DFT results

PbO (Fm-3m); rMGGAC; calculated energy band gap: 0.00 eV; vs lab value: PbO (α-PbO litharge, tetragonal, P4/nmm): band gap 1.92 eV
VCo5Ga6 (Immm, #71), ε_biax = +1% in the (010) plane; PBEsol+DMFT; calculated energy band gap: 0.00 eV
Sc4Co2NiZn (R-3m, #166), +3% [1-100] uniaxial strain; WC; calculated energy band gap: 0.00 eV
Cr3W6Ta2 (C2/m, #12); HISS; calculated energy band gap: 0.00 eV
Y4Hf3Zr3O18 (Cm, #8), external pressure of 5 GPa; DD-r2SCANH; calculated energy band gap: 5.33 eV
SnPbGe2 (Pmc21, #26); DFT-PBEsol; calculated energy band gap: 0.00 eV
CdPb2ZnO4 (Imm2), at 2.5 GPa; HSEsol; calculated energy band gap: 2.26 eV
cinnabar (HgS) (P3221), +1.5% shear strain between [1-100] and [11-20]; GW (G₀W₀@r2SCAN); calculated energy band gap: 2.76 eV; vs lab value: unstrained HgS (α (cinnabar, hexagonal), P3121): band gap 2.0 eV
Hf2Ge (I4/mcm, #140), ε_biax = +0.8% in the (110) plane; HISS+SOC; calculated energy band gap: 0.00 eV; vs lab value: unstrained Hf2Ge (I4/mcm): band gap 0 eV (metallic, no gap)
Ba3SrSn2O6 (P-3m1, #164); DFT-HSE06; calculated energy band gap: 2.69 eV
Hf2CrN (P63/mmc, #194); AM05 (remark: not the ground state); calculated energy band gap: 0.00 eV
NbMn2Te6 (C2/m, #12), ε_biax = -1.6% in the (010) plane; HSEsol; calculated energy band gap: 0.00 eV
delafossite silver aluminate (R-3m, #166), -2.4% [1-100] uniaxial strain; DFT-HSE06; calculated energy band gap: 2.82 eV; vs lab value: unstrained AgAlO2 (3-layer polytype, R-3m): band gap 3.2 eV (powder, diffuse reflectance)
Cd2ZnS3 (Cc, #9); DFT-HSE06; calculated energy band gap: 2.31 eV
Cs2InF5 (P4/mmm, #123), ε_biax = -0.75% in the (001) plane; DFT-HSE06; calculated energy band gap: 7.04 eV
BaCaHf2O6 (Fm-3m), on the lattice of BaSrHf2O6; DD-PBE0; calculated energy band gap: 5.78 eV